Calculated properties

Formula; Symmetry; System; Method; Remark; Result; expt.
(Me2N)2SiH2 (T = 100 °C); -; -; B3LYP-D3(BJ); -; ΔEr on the oxide surface -0.69 eV; -
B2 InPd; -; -; PBE; -; "mass per unit volume 10.17 g/cm³; signed distance to the hull of all other phases (positive above) 13 meV/atom; cohesive energy 3.50 eV atom⁻¹; total DOS at the Fermi energy 0.40 per eV per atom"; -
VTl3Se4(110) slab; I-43m, no. 217; -; band alignment in G0W0 (on r²SCAN's bands); -; "IP (G0W0) 5.99 eV; electron affinity χ of the lowest-energy surface from G_0W_0 3.47 eV"; -
cation-first In4P3As/Ga3InAs4 at +0.5% strain with Se–Zn pairs; -; -; HSE06 with PBE spin-orbit shift and PBE potential alignment; positive if it keeps its carrier in the second material; "valence-band lineup -0.382 eV; CB offset 0.713 eV"; -
Sc4O4SeS; P-6m2, no. 187; -; HSE06; -; calculated band gap 2.2 eV; -
Y3Ni4I; P-6m2; -; r²SCAN+rVV10; the magnetic order is undecided; net magnetic moment μ 0.0 μB/atom; -
CrOF; Pmmn, no. 59; -; r²SCAN+U+rVV10; -; volume per atom 11 Å³/atom; -
ZnTe with P impurities at 10^17 cm⁻³, grown at 700 °C under conditions corresponding to 0.4 on a scale from anion-poor (0) to anion-rich (1); -; -; VASP (PBEsol); an upper limit; log10 of the compensating charge density in cm⁻³ 12; -
CuGeP2; I-42d, no. 122; -; r2SCAN; -; volume per atom 19 Å³/atom; -
Ho2Cs3Cl9; R-3c, no. 167; -; r²SCAN+rVV10; -; "mass per unit volume 4.02 g/cm³; signed distance to the hull of all other phases (positive above) -7 meV/atom"; -
Cd in Ga30In6N36; -; -; VASP (HSE06 on PBE+U geometries); -; "barrier to non-radiative hole capture 0.0591 eV; decimal logarithm of the coefficient of hole capture -5.25 cm³/s"; -
ScBO3; C2/c, no. 15; -; r2SCAN; -; volume per atom 9 Å³/atom; ScBO3 (R-3c): volume = 9.93 Å³/atom (diffraction)
KBr; P6_3/mmc, no. 194; -; r2SCAN; -; net magnetic moment μ 0.0 μB/atom; -
HoNi2Ge2; I4/mmm; (103) surface; r2SCAN; -; adsorption energy of the undissociated H2 molecule with the r²SCAN meta-GGA -0.25 eV; -
HfTlSeS; P3m1, no. 156; -; r²SCAN+rVV10; -; "mass per unit volume 8.02 g/cm³; cohesive energy 4.93 eV atom⁻¹; total DOS at the Fermi energy 0.49 per eV per atom"; -
Y2NiGa; Amm2; -; r2SCAN; -; volume per atom 22 Å³/atom; -
TlBiP2O8; I-4m2, no. 119; -; r2SCAN; -; "mass per unit volume 6.63 g/cm³; signed distance to the hull of all other phases (positive above) 50 meV/atom; cohesive energy 4.70 eV atom⁻¹"; -
SiC: 4H-SiC with 3 N added and 1 C removed, structure 4e7b4e; -; -; our DFT code (PBEsol); -; energy relative to the starting structure -0.26 eV; -
Nb2Cu3K3Se8; C2/c, no. 15; H interstitial (H_i); the study of a defect (r²SCAN+rVV10, against HSE06's band edges); -; "E_f(H_i⁺, EF = E_VBM) 0.88 eV; mid-gap defect formation energy in the most favourable chemical-potential limit 2.09 eV"; -
beta-AlLiH4; -; -; rev-vdW-DF2; -; net magnetic moment μ 0.0 μB/atom; -
Ni2LaSi2(112) slab; I4/mmm, no. 139; without spin polarization; r2SCAN; -; WF 3.6 eV; -
β-CrHgO4; -; -; r²SCAN+rVV10; -; formation energy from the elements -1.3 eV atom⁻¹; -
CaCs2Te2; P-3m1, no. 164; -; DD-RSH-CAM with spin-orbit coupling; -; calculated band gap 3.0 eV; -
spinel Al2HgS4; -; H interstitial (H_i); the study of a defect (r²SCAN, against HSE06's band edges); -; mid-gap defect formation energy in the most favourable chemical-potential limit 1.26 eV; -